{"compound": "Ag3ClBr2", "space_group": "P-3m1", "method": "HSE06@PBE", "calculated minimum vertical band gap [eV]": 2.262}
{"compound": "vacancy-ordered double perovskite Rb2SnBr6", "space_group": "Fm-3m", "system": "-2.25% biaxial strain in the (001) plane", "method": "r²SCAN", "remark": "doubtful", "hole effective mass (harmonic mean over directions) [m_0]": 1.062}
{"compound": "ordered Si2.5Ge0.5Sb4", "space_group": "#6", "system": "[100] axis strained uniaxially by +2%", "method": "SCAN", "remark": "doubtful", "DOS within ~0.4 eV of E_F [states/eV per atom]": 0.295}
{"compound": "ordered Mo0.25W0.75S0.5Se1.5", "system": "nanosheet, strained -3% along both in-plane axes", "method": "GFN1-xTB (tight binding)", "calculated minimum vertical band gap [eV]": 1.855}
{"compound": "Bi5SbSe4Te5", "space_group": "#8", "method": "LDA", "remark": "doubtful: it includes the strain energy of another functional's geometry", "formation energy [eV atom⁻¹]": -0.2}
{"compound": "ScTe", "space_group": "#225", "method": "PBE", "remark": "doubtful: it includes the strain energy of another functional's geometry", "formation energy [eV atom⁻¹]": -1.1}
{"compound": "D022 NbGa3", "method": "PET-MAD-S 1.6 (machine-learned potential)", "softest optical mode frequency at q = 0 (negative if unstable) [cm-1]": 92.76}
{"compound": "AuSbSSe", "space_group": "R3m", "system": "at 4 GPa", "method": "LAK", "atomic volume [Å^3/atom]": 27}
{"compound": "AlBP2", "space_group": "#164", "system": "under 2 GPa", "method": "PBE+D3(BJ)", "DOS within ~0.2 eV of E_F [states/eV per atom]": 0.292}
{"compound": "ordered Mg0.25Cd0.25Zn0.5Te", "space_group": "#8", "system": "-0.75% isotropic strain within the (001) plane", "method": "GLLB-SC", "calculated band gap [eV]": 2.1}
{"compound": "B6N5P", "space_group": "#187", "method": "r2SCAN+D3(BJ)", "unit-cell edge length a [Å]": 2.646, "c [Å]": 20.23, "ρ_calc [g/cm^3]": 2.246, "mean distance to the closest neighbouring atom [Å]": 1.527, "minimum first-shell coordination distance d_min of B [Å]": 1.527, "longest center-to-vertex distance in the B coordination polyhedron [Å]": 1.527}
{"compound": "GeTe", "space_group": "#225", "system": "at the lattice parameters of MnTe", "method": "PBE", "compression modulus [GPa]": 73, "measured": "unstrained GeTe (rhombohedral, R3m): bulk modulus 38.7 GPa (ceramic, 300 K, derived from ultrasonic sound velocities)"}
{"compound": "CdZnS2", "space_group": "P3m1", "method": "r²SCAN", "softest optical mode frequency at q = 0 (negative if unstable) [cm-1]": 53.03}
{"compound": "TiSiS4", "space_group": "#3", "method": "PBE", "m_e* [m_0]": 1.00}
{"compound": "cubic CsGeBr3", "method": "SCAN", "m_e* [m_0]": 0.11}
{"compound": "B2 NiAl", "space_group": "#221", "method": "LDA", "DOS within ~0.2 eV of E_F [states/eV per atom]": 0.394, "average electron speed at the Fermi level [10⁵ m/s]": 7.305, "Voigt–Reuss–Hill shear modulus [GPa]": 83.33, "isotropic Young's modulus in the Voigt–Reuss–Hill (VRH) scheme [GPa]": 217.5, "elastic modulus C11 [GPa]": 240.8, "elastic modulus C12 [GPa]": 158.7, "measured": "shear modulus 71.5 GPa (polycrystal, 295 K), Young's modulus 184 GPa (single crystal, aggregate average of measured single-crystal constants), C11 204.6 GPa (single crystal), C12 143 GPa (B2, single crystal, 298 K)"}